crystal & symmetry & case & lab value & method & remark & result \\
\hline
NbOSe & - & sheet & - & PET-OMat-S (machine-learned potential) & - & mean in-plane Young's modulus of the sheet 91.68 N/m \\
MgZnO2 & P3m1 & at 16 GPa & - & PW91 & - & volume 10.5 Å³/atom \\
Cs4BiTaF12 & P-3m1, #164 & - & - & HSE06@PBE & - & calculated band gap 4.64 eV \\
Li4NCl & R-3m & - & - & DFT (PBEsol) & - & static permittivity 9.5 \\
strontiofluorite (SrF2) & - & at 4 GPa & SrF2 (Fm-3m) at ambient pressure: volume = 15.54 Å³/atom (diffraction) & PET-MAD-S 1.6 (machine-learned potential) & - & volume 15.4 Å³/atom \\
Sc3GaN4 & P4/mmm, #123 & - & - & SevenNet-0 (machine-learned potential) & - & volume 11.0 Å³/atom \\
AuZn2 & I4/mmm, #139 & +0.75% uniaxial strain along [110] & - & DFT (PBEsol) & doubtful & energy relative to the unstrained cell 0.284 meV/atom \\
PdPb2 & I4/mcm & +4.5% biaxial strain in the (001) plane & unstrained PdPb2 (I4/mcm): volume = 22.95 Å³/atom (diffraction) & DFT (PBE) & - & volume 25.7 Å³/atom \\
CdZnO2 & P3m1, #156 & +4.5% biaxial strain in the (0001) plane & - & HSE03 & - & calculated band gap 1.15 eV \\
SnSi5C6 & P31m, #157 & - & - & WC & - & calculated smallest direct gap 2.325 eV \\
Hg2STe & Pmmn, #59 & - & - & DFT (PBEsol) & - & density of states within about 0.2 eV of the Fermi level 0.438 states/eV per atom \\
SnMoS2Se2 & P3m1, #156 & -0.8% biaxial strain in the (0001) plane & - & PBE+D3(BJ) & - & density of states within about 0.2 eV of the Fermi level 0.256 states/eV per atom; energy relative to the unstrained cell 1.813 meV/atom; mean in-plane stress, positive in tension -1.338 GPa \\
GeSiO4 & F-43m, #216 & - & - & DFT (PBEsol) & - & bulk modulus 132 GPa \\
Pt4Ge3Si3 & Pm, #6 & +2.25% shear strain between [100] and [001] & - & DFT (PBEsol) & - & mean distance to the nearest neighbour 2.433 Å; shortest distance from Ge to its first shell of neighbours 2.410 Å; longest distance from Ge to its first shell of neighbours 2.885 Å \\
La2RuAlO6 & R-3, #148 & -1.5% uniaxial strain along [0001] & - & DFT (PBEsol) & - & net moment 0.10 μB/atom \\
Pt2Pd2GeSi3 & Pm, #6 & +0.5% biaxial strain in the (001) plane & - & DFT (PBE) & - & volume 15.7 Å³/atom \\
PbSiC2 & P3m1, #156 & - & - & DFT-LDA & - & mean electron mass 0.32 m_e \\
K2BiCPO7 & P21/m, #11 & +4.5% uniaxial strain along [100] & - & HSE06@PBE & - & calculated smallest direct gap 5.447 eV \\
W3MoSi8 & C2/m, #12 & - & - & MACE-MPA-0 (machine-learned potential) & without LO-TO splitting & top optical phonon 402 cm-1 \\
HfZrO4 & I41/a, #88 & - & - & WC & - & calculated band gap 4.23 eV \\
Li4MoO4 & I4/m, #87 & - & - & DFT-LDA & doubtful: the k-mesh, or the interpolation on it, may be too coarse & net moment 0.06 μB/atom \\
tsumoite (BiTe) & - & +0.8% biaxial strain in the (0001) plane & unstrained BiTe (P-3m1): a = 6.47 Å (298 K); unstrained BiTe (tsumoite, hexagonal, P-3m1): density = 8.16 g/cm³ & PBE+D3(BJ) & - & lattice constant a 4.462 Å; lattice constant c 23.59 Å; density 8.245 g/cm³; mean distance to the nearest neighbour 3.110 Å; shortest distance from Te to its first shell of neighbours 3.083 Å; longest distance from Te to its first shell of neighbours 3.257 Å \\
RbCrAsO4 & P-1 & - & - & PBE+U & - & volume 17.6 Å³/atom \\
ZnS & P63mc, #186 & - & volume = 19.78 Å³/atom (16-layer polytype, diffraction) & Stillinger-Weber (force field) & - & volume 19.8 Å³/atom \\